DFT results

Sb2WO6 (Aea2), under biaxial strain of +1% in the (010) plane by GGA-PBEsol -> theoretical smallest direct gap 1.298 eV [measured: Sb2WO6 (P-1): band gap = 2.38 eV (nanostructure, UV-vis absorption edge of a suspension)]
Ga3P2As (P3m1), +2.25% uniaxial strain along [0001], other dimensions held by DFT-LDA (remark: without LO-TO splitting) -> highest zone-center phonon 358 cm-1
Al4Ti8CN3 (P2/m), under biaxial strain of +2% in the (001) plane by PET-OMAD-S (machine-learned potential) -> volume 13.4 Å³/atom
Cu10Hg2Sb4S13 (I-42m), -1% biaxial strain in the (001) plane by DFT-LDA (remark: doubtful: the gap is so narrow that the bands may be crossed or inverted) -> theoretical band gap 0.11 eV
HgInO (Cmme), under an applied pressure of 9 GPa by GGA-PBEsol -> lattice constant a 6.738 Å, lattice constant b 9.613 Å, lattice constant c 3.222 Å, density 10.55 g/cm³, mean distance to the nearest neighbour 2.249 Å
AlGaInAs3 (P3m1) by PET-MAD-S 1.6+D3(BJ) (machine-learned potential) -> formation energy -0.45 eV/atom
MoZrN2 (R-3m) by PET-OMat-S (machine-learned potential) -> elastic constant C44 184.7 GPa
CuMgO2 (Pm) by GGA-PBE -> mean distance from the Cu site to its 4 nearest neighbours 1.990 Å
Cu2Ir (I4/mmm) by GGA-PBE (remark: doubtful: it includes the strain energy of another functional's geometry) -> formation energy 0.15 eV/atom
AlGaMn4P4 (C2/m) by SevenNet-0 (machine-learned potential) (remark: doubtful: it relaxed to a cell whose proportions differ from the given one's by over 8%) -> volume 12.6 Å³/atom
quartz (SiO2) (P3221) by LAK -> electron effective mass 0.49 m_e [measured: SiO2 (amorphous): electron mass = 0.5 m_e (film, tunnelling effective mass, thermally grown thin oxide, Fowler-Nordheim tunnelling)]
hexagonal close-packed Mo by r2SCAN meta-GGA -> volume 16.0 Å³/atom [measured: Mo (Im-3m): volume = 15.59 Å³/atom (diffraction)]
ZrO2 (P42/mnm), same cell size and shape as TiO2 by GGA-PBE -> theoretical band gap 3.97 eV [measured: unstrained ZrO2 (phase not stated): band gap = 5.8 eV]
Zn3CdMg2Se6 (P3m1), under biaxial strain of +0.5% in the (11-20) plane by WC -> hole mass (harmonic mean over directions) 0.404 m_e, energy relative to the unstrained cell 0.350 meV/atom, mean in-plane stress, positive in tension 0.407 GPa
YAu2Tl (Fm-3m) by AM05 -> formation energy -0.57 eV/atom
PbSiCSn (Pmn21) by DFT-LDA -> density of states within about 0.2 eV of the Fermi level 0.370 states/eV per atom
Pb3S2Se (P-3m1), under biaxial strain of +1.6% in the (0001) plane by PET-MAD-S 1.6 (machine-learned potential) -> volume 28.0 Å³/atom
Al3AsSb2 (Imm2), under biaxial strain of -1% in the (001) plane by GGA-PBE -> volume 27.6 Å³/atom
GaPtLi2 (F-43m) by GGA-PBE -> density of states within about 0.2 eV of the Fermi level 0.345 states/eV per atom, mean Fermi velocity 8.503 10⁵ m/s
Sn2GeSiO8 (C2), -3% uniaxial strain along [100] by HSE06@PBE -> theoretical smallest direct gap 4.402 eV
Sn5Si9 (Imm2), on the lattice of Ge5Si9 by GGA-PBEsol -> mean distance to the nearest neighbour 2.354 Å, mean distance from the Sn site to its 4 nearest neighbours 2.543 Å
ordered Hf0.5Ti0.5O2 (Pc), uniaxially strained by -0.5% along [100] by GGA-PBE (remark: doubtful) -> hole mass (harmonic mean over directions) 2.702 m_e
VBiSe4 (P-6m2), under biaxial strain of +1.5% in the (0001) plane by HSE06 hybrid DFT -> largest spin moment on one atom 1.441 μB
CoSe (P63/mmc) by DFT-LDA -> density of states within about 0.2 eV of the Fermi level 0.934 states/eV per atom